DFT results

compound & symmetry & case & method & remark & result & measured \\
\hline
KCu$_{2}$NbSe$_{4}$ & Ama2 & - & DFT (PBE) & - & cell parameter a 7.836 Å; length of lattice vector b 19.32 Å; lattice constant c 5.733 Å; mass per unit volume 4.399 g/cm³; mean distance to the closest neighbouring atom 2.571 Å; shortest Nb–neighbor distance in the first coordination shell 2.423 Å & a = 7.645, b = 18.791, c = 5.663 Å (single crystal, 106 K, single-crystal X-ray diffraction, on the paper's own axes) \\
Ba$_{2}$ZrSnO$_{6}$ & Fm$\bar{3}$m & under an applied pressure of 5 GPa & DFT (PBE) & - & cell parameter a 8.303 Å; mass per unit volume 6.736 g/cm³; mean distance to the closest neighbouring atom 2.243 Å; ⟨d$_{NN}$⟩ (Sn site, 6-fold coordination) 2.068 Å & - \\
RuCoSi$_{4}$ & R$\bar{3}$m & under an applied pressure of 6 GPa & DFT (PBE) & - & cell parameter a 3.712 Å; lattice constant c 20.39 Å; mass per unit volume 5.576 g/cm³; mean distance to the closest neighbouring atom 2.299 Å; shortest Co–neighbor distance in the first coordination shell 2.249 Å; distance from cobalt to the furthest atom in its first coordination sphere 2.308 Å & - \\
ordered In$_{0.25}$Ga$_{0.75}$N & P3m1 & - & DFT (r2SCAN) & - & cell parameter a 3.273 Å; lattice constant c 10.73 Å; mass per unit volume 6.339 g/cm³; mean distance to the closest neighbouring atom 1.966 Å & - \\
Na$_{2}$MnInF$_{7}$ & Ima2 & - & PBE+U & - & cell parameter a 10.99 Å; length of lattice vector b 7.828 Å; lattice constant c 7.695 Å & - \\
Cs4CaCo3F12 & P1 & - & PBE+U & - & cell parameter a 6.350 Å; length of lattice vector b 6.351 Å; lattice constant c 10.89 Å & - \\
marcasite CrSb$_{2}$ & - & - & DFT (PBEsol) & not the ground state & cell parameter a 6.031 Å; length of lattice vector b 6.765 Å; lattice constant c 3.143 Å; mass per unit volume 7.653 g/cm³; mean distance to the closest neighbouring atom 2.655 Å & a = 6.034, b = 6.866, c = 3.266 Å (polycrystal, X-ray diffraction, on the paper's own axes), density 7.25 g/cm³ (loellingite, 80 K) \\
Ba$_{3}$MgMnO$_{6}$ & R$\bar{3}$c & - & PBE+U & - & cell parameter a 10.22 Å; lattice constant c 11.13 Å & - \\